V2HfSi [Fm-3m], (110) surface, 6.5 Å film
functional: DFT (PBEsol)
remark: doubtful
mean NN distance: 2.588 Å
geometric slab thickness excluding atomic radii: 4.512 Å
shortest interatomic distance: 2.564 Å

ordered CuGa0.5Al0.5O2 (10-10) [P-3m1, trigonal], thickness t = 10.1 Å
functional: DFT (PBEsol)
surface energy σ: 0.9 J m⁻²

TiAs2 (010) [Pnnm, orthorhombic], thickness t = 9.8 Å
functional: PET-MAD-S 1.6 (machine-learned potential)
surface energy σ: 0.9 J m⁻²

TiPtS2Se2 [P-3m1, trigonal], iron atom occupying a platinum lattice site (Fe_Pt), substituted fraction x = 1/4
functional: rev-vdW-DF2
substitution energy E_sub: 0.2 eV

HfNi2Si2 (100) [I4/mmm, tetragonal], thickness t = 7.4 Å
functional: DFT (PBEsol)
work function φ: 4.7 eV

C16 Zr2Ni [I4/mcm, tetragonal], titanium atom occupying a zirconium lattice site (Ti_Zr), substituted fraction x = 1/16
functional: DFT (PBE)
average DOS within approximately ±0.4 eV of the Fermi level: 1.199 states/eV per atom

KAu4SnGe [Ima2, orthorhombic]
functional: DFT (r2SCAN)
remark: doubtful: it includes the strain energy of another functional's geometry
enthalpy of mixing ΔH_mix from the I4/mcm end members KAu4Sn2 and KAu4Ge2: 5.909 meV/atom

BaSb2O6 [P-31m, trigonal]
functional: MACE-MPA-0 (machine-learned potential)
ΔH_f: -2.1 eV/atom

CaPb3I8 [P-3m1]
functional: PBE+D3(BJ)
mass per unit volume: 5.617 g/cm3
mean NN distance: 3.175 Å
cell length a: 9.085 Å
c-axis lattice parameter: 6.935 Å
Pb–neighbour distance averaged over the 6 closest atoms: 3.236 Å
Ca–neighbour distance averaged over the 6 closest atoms: 3.131 Å

delafossite AuAlO2 [R-3m, rhombohedral]
functional: MACE-MPA-0 (machine-learned potential)
ΔH_f: -2.0 eV/atom

MoSeTe [P-6m2, hexagonal], indium atom occupying a molybdenum lattice site (In_Mo) (next to 6 Te), substituted fraction x = 1/8
functional: rev-vdW-DF2
remark: doubtful
substitution energy E_sub: 2.5 eV

ordered Mg0.5Zn1.5SnO4 [Pm, monoclinic]
functional: DFT (PBE)
remark: doubtful: the cell and its end members may not have kept one structure
enthalpy of mixing ΔH_mix from the Pbam end members Mg2SnO4 and Zn2SnO4: 4.317 meV/atom

AlN [Fm-3m], (001) surface, 4.0 Å film
functional: DFT (PBE)
ionization potential: 4.9 eV
measured: AlN (P63mc): ionisation energy 9.5 eV (air-exposed epitaxial film, unchanged after sputter and anneal, synchrotron ARUPS)

corundum-type In2O3 (0001), thickness t = 4.8 Å
functional: HSE06@PBE
theoretical bandgap energy: 2.7 eV
measured: bulk In2O3 (corundum type, R-3c): band gap 3.0 eV (approximate)

LiGaGe [F-43m, cubic]
functional: PET-OMat-S (machine-learned potential)
atomic volume: 18 Å^3/atom
measured: LiGaGe (P63mc): volume 17.07 Å³/atom (diffraction)

Rb3As [P63/mmc], Ge substituting for As, 1 in 6
functional: SCAN
remark: doubtful
average DOS within approximately ±0.4 eV of the Fermi level: 0.290 states/eV per atom

Ag2Cr3S6Te [P-62m]
functional: DFT (PBEsol)
average DOS within approximately ±0.4 eV of the Fermi level: 0.488 states/eV per atom
degree of spin polarisation around E_F: 69.21 %
maximum spin magnetic moment on a single atom: 0.676 μB

Nb2C, thin film exposing the (100) face, ~11 Å thick
functional: DFT (LDA)
average DOS within approximately ±0.2 eV of the Fermi level: 0.742 states/eV per atom

MoAl5 [C2/c, monoclinic], tin atom occupying an aluminum lattice site (Sn_Al) (next to 10 Al and 2 Mo), substituted fraction x = 1/30
functional: PET-MAD-S 1.6 (machine-learned potential)
substitution energy E_sub: 1.4 eV

ordered Si0.5Ge2.5N4 [I-4, tetragonal], neutral vacant germanium site (Va_Ge) (site 2 of 2), supercell of 28 atoms
functional: DFT (r2SCAN)
remark: doubtful
maximum spin magnetic moment on a single atom: 0.567 μB

orthorhombic CaF2 (010), thickness t = 7.1 Å
functional: HSE06@PBE
theoretical bandgap energy: 8.7 eV
measured: bulk CaF2 (Fm-3m): band gap 12.0 eV

TaWN2 [Pmm2, orthorhombic]
functional: DFT (PBEsol)
average DOS within approximately ±0.4 eV of the Fermi level: 0.383 states/eV per atom

TiMoS2Se2 [P3m1, trigonal], arsenic atom occupying a selenium lattice site (As_Se) (next to 3 Ti), substituted fraction x = 1/8
functional: r2SCAN+D3(BJ)
substitution energy E_sub: 1.9 eV

Ca2NBr (11-20) [R-3m, rhombohedral], thickness t = 5.5 Å
functional: DFT (PBEsol)
surface energy σ: 1.0 J m⁻²